Computed values

Zn5Se2Te3 [Imm2] | HSE12+SOC | calculated band gap 1.93 eV
YNb₂O₆ (yttrium niobium oxide) [C2/m], (010)-oriented surface, 3.8 Å film | r²SCAN+D3(BJ) | work function Φ 3.62 eV
Sn₂Te (tin telluride) [P2₁/m] | HSE06 | DOS near EF (about ±0.4 eV) 0.119 states/eV per atom
MgZnSe2 [I-42d], In substituting for Mg, 1 in 8 | MACE-MPA-0 (machine-learned potential) | energy of substitution 1.75 eV
Cs₂RbScF₆ (cesium rubidium scandium fluoride) [Fm3̄m] | r2SCAN | calculated band gap 7.61 eV
Hf₃Zr₃IrSb₂ (hafnium zirconium iridium antimonide) [P31m], neutral Hf monovacancy, 27-atom cell | r2SCAN | largest atomic shift in the host crystal 0.224 Å
RhSn2 [I4/mcm] | PBEsol | volume 19.4 Å³/atom [lab value: volume = 19.25 Å³/atom (diffraction)]
Cs₂CaClI₃(010) surface [Immm], 9.1 Å film | HSE06 | ionisation energy 5.97 eV
Ge8S3Se5 [P1], neutral Ge vacancy (site 6 of 6), 32-atom cell | HSE06 (remark: doubtful: the moment doesn't fit the electron count, so bands are partly filled on this k-mesh) | calculated maximum gap around the Fermi energy 1.378 eV | calculated ε(lowest unoccupied) − ε(highest occupied) 0.000 eV | total magnetic moment per cell 0.500 Bohr magnetons | highest spin moment of any atom 0.054 Bohr magnetons
ordered Cd₀.₇₅Zn₀.₂₅S₀.₅Te₀.₅ [P3m1], neutral Cd monovacancy (site 3 of 3), 32-atom cell | r²SCAN+rVV10 (remark: doubtful) | total magnetic moment per cell 0.221 Bohr magnetons | highest spin moment of any atom 0.052 Bohr magnetons
BiSbSe₃ [Pmn2₁], 2D form, 1 layer | r²SCAN+D4 (remark: doubtful) | hole eff. mass (directional harmonic avg.) 0.582 mₑ
Na2CuF4 [P21/c], (010) surface, 4.6 Å film | LDA | ionisation energy 5.70 eV
MgRh₃In₂ intermetallic [P3̄m1], (101̄0)-oriented surface, 11.6 Å film | PBEsol | calculated band gap 0.00 eV
MnRu₅Al₄ intermetallic [P4/mmm] | PET-OMat-S (machine-learned potential) | ΔEf -0.52 eV/atom
Ni₅Al₃ intermetallic [Cmmm] | PBEsol | volume 11.3 Å³/atom
CoNi₂Ga₆ intermetallic [P3̄m1] | MACE-MPA-0 (machine-learned potential) | ΔEf -0.27 eV/atom
PbS2 [Pa-3], (001) surface, 10.3 Å film | HSE06 | calculated smallest valence-to-conduction band gap at the same k-point 1.739 eV
ordered Hf₀.₅Zr₀.₅GeO₄ [Pm] | HSE06 | calculated maximum gap around the Fermi energy 3.861 eV | calculated ε(lowest unoccupied) − ε(highest occupied) 3.861 eV
AgCrTiS₄ (silver chromium titanium sulfide) [I2₁2₁2₁], Te dopant on a S site (next to 1 Ag, 2 Cr and 1 Ti), 1 in 16 | r2SCAN | energy of substitution 1.24 eV
Hf2ZrTiN4 [P3m1] | PBEsol | calculated band gap 0.00 eV
La₂YLu₃O₉ (lanthanum yttrium lutetium oxide) [P3m1] | MACE-MPA-0 (machine-learned potential) | ΔEf -3.64 eV/atom
Sr₅Au₂Ga intermetallic [Fmmm], Cd dopant on a Ga site, 1 in 4 | mBEEF | DOS near EF (about ±0.4 eV) 0.743 states/eV per atom
BaHgSnS4 [Ama2] | PBEsol | calculated maximum gap around the Fermi energy 1.834 eV | calculated ε(lowest unoccupied) − ε(highest occupied) 1.834 eV [lab value: band gap = 2.77 eV (powder)]
Sn₅Se₆ (tin selenide) [C2/m] | r2SCAN | DOS near EF (about ±0.4 eV) 0.382 states/eV per atom